Calculated properties

1. monoclinic GdIn7Se19S (space group P2_1, No. 4): r2SCAN+rVV10 bulk modulus K 17 GPa
2. Cu6Zn7Al4Se8S8 (space group P1): DFT-r2SCAN bulk modulus K 74 GPa
3. Ta2Mo16H3Te24 (space group P-1): DFT-r2SCAN formation energy from the elements -0.31 eV atom⁻¹
4. Sc4Os3In (space group P4/mmm), (100) surface: DFT-r2SCAN surface energy σ 1.69 J/m^2
5. hexagonal Ag2Cd3Al (space group P6_3/mmc, No. 194), face: (0 0 1): a learned potential, on slabs that it relaxed and DFT didn't ⟨γ⟩_Wulff (MLIP-relaxed slabs, not DFT-relaxed) 0.78 J/m^2, percentage area of the dominant form in the equilibrium habit, from slabs optimised with a machine-learned interatomic potential and not DFT 34 %, flatness of the equilibrium crystal shape from slabs relaxed with a machine-learning potential rather than DFT 1.25, equilibrium crystal shape (ECS) elongation from MLFF-relaxed slabs without DFT relaxation 1, sphericity of the equilibrium crystal shape from slabs relaxed with a machine-learning potential rather than DFT 0.90, A({001})/A_total in the Wulff construction (slabs relaxed by MLIP only, not DFT) 34 %
6. monoclinic Zn3In2F8 (space group C2/m, No. 12): r2SCAN+U, scaled to measurement Mn²⁺ luminescence energy from r2SCAN+U 1.98 eV
7. AgCuReCl6 (space group P21): r2SCAN+rVV10 volumetric mass density 4.67 g/cm3, energy relative to the most stable decomposition products 33 meV/atom, cohesive energy 3.37 eV atom⁻¹
8. tetragonal Sc4Ir3Sn (space group P4/mmm, No. 123), (112) face: RPBE RPBE ΔE_ads(*N) -0.71 eV
9. CdZn4S5 (space group I-4): an optimally tuned hybrid with spin-orbit coupling calculated bandgap 3.64 eV; vs experimental value: CdZn4S5 (alloy, F-43m): band gap 3.25 eV (film, 190 nm, optical absorption)
10. CsGdRu4Si4 (space group P4/mmm): DFT-r2SCAN calculated bandgap 0.00 eV
11. tetragonal LiMnSb3O10 (space group P4_2nm, No. 102), element: O: r2SCAN+U formation energy of a surface O vacancy 0.11 eV
12. rhombohedral Fe7Ir6Sb7 (space group R3, No. 146): DFT-r2SCAN net magnetic moment μ 0.87 μ_B/atom
13. orthorhombic Al3BC3 (space group Imm2, No. 44), (011) face: DFT-r2SCAN surface energy σ 1.24 J/m^2
14. orthorhombic HfZrSiN4 (space group Imma, No. 74), (101) face: DFT-r2SCAN surface energy σ 1.43 J/m^2
15. tetragonal KNaTaNbO6 (space group P4_2mc, No. 105): DFT-r2SCAN formation energy from the elements -2.82 eV atom⁻¹
16. Sc4NbGe3 (space group I4/mcm): DFT (LDA) formation energy from the elements -0.84 eV atom⁻¹
17. Ra2InNbO6 (space group Fm-3m): DFT-r2SCAN volumetric mass density 8.48 g/cm3, energy relative to the most stable decomposition products -72 meV/atom, cohesive energy 5.70 eV atom⁻¹
18. trigonal CsLuW2O8 (space group P-3m1, No. 164): DFT-r2SCAN bulk modulus K 26 GPa
19. Na6Hf6Ta15N28 (space group P-3): DFT-r2SCAN bulk modulus K 182 GPa
20. HgCd3Se4 (space group P-43m): DFT-HSE06 calculated lowest direct bandgap 1.06 eV, calculated E_gap with SO coupling 0.93 eV
21. monoclinic Zr9Ti3C11 (space group Cm, No. 8): DFT-r2SCAN net magnetic moment μ 0.00 μ_B/atom
22. monoclinic Bi2Sc3SbO12 (space group P2/c, No. 13): r2SCAN+rVV10 calculated bandgap 1.85 eV
23. monoclinic Pb7Al16CrSe16S16 (space group P2, No. 3): HSEsol formation energy from the elements -0.98 eV atom⁻¹
24. monoclinic Ta3GaSi5 (space group C2, No. 5): DFT-r2SCAN net magnetic moment μ 0.00 μ_B/atom